Task: estimate the PBE result for TiCoRu3Si10 (R3m, rhombohedral).
Answer: volume 15 Å^3/atom

Task: estimate the PBEsol result for PbSiSb2 (R3m, rhombohedral).
Answer: volume 32 Å^3/atom

Task: estimate the PET-OMAD-S (machine-learned potential) result for Hg4ZnTe5 (I-4m2, tetragonal) (under biaxial strain of +2.25% in the (110) plane).
Answer: volume 34 Å^3/atom

Task: estimate the PBEsol result for Zr3SiO4 (Imm2, orthorhombic).
Answer: volume 12 Å^3/atom

Measurements on ZrNiSn (F-43m) find a volume of 18.91 Å³/atom (diffraction).
Q: What does PBE give for ZrNiSn (P-62m, hexagonal)?
A: The volume is 18 Å^3/atom.

Task: estimate the Stillinger-Weber (force field) result for Cd6S3Se2Te (Cm) (-0.5% uniaxial strain along [001]).
Answer: volume 27 Å^3/atom

Task: estimate the r2SCAN+D3(BJ) result for Al2NP (R3m).
Answer: volume 15 Å^3/atom

Q: What does EAM (force field) give for PtAgCu2 (P2/m, monoclinic) (under biaxial strain of +1% in the (001) plane)?
A: The volume is 14 Å^3/atom.

Task: estimate the PET-OMAD-S (machine-learned potential) result for Ge2Si (C2/m, monoclinic).
Answer: volume 22 Å^3/atom

Task: estimate the vdW-DF-C09 result for LiMo3Se6 (P-3m1, trigonal).
Answer: volume 19 Å^3/atom

Q: What does r²SCAN give for YScPb (I4/mmm, tetragonal)?
A: The volume is 27 Å^3/atom.

Q: What does PBE give for Ga3AlAs4 (Pmm2, orthorhombic) (under biaxial strain of -2% in the (100) plane)?
A: The volume is 23 Å^3/atom.

In the lab, unstrained V3B4 (Immm) shows a volume of 8.52 Å³/atom (diffraction).
Q: What does PBEsol give for V3B4 (Immm, orthorhombic) (under biaxial strain of +2% in the (010) plane)?
A: The volume is 9 Å^3/atom.

Task: estimate the PBE result for RhCu (Cmmm, orthorhombic).
Answer: volume 13 Å^3/atom

Task: estimate the PBEsol result for In2AlN2As (P3m1, trigonal).
Answer: volume 17 Å^3/atom

Task: estimate the EAM (force field) result for TiTa2Al9 (Fmmm, orthorhombic).
Answer: volume 17 Å^3/atom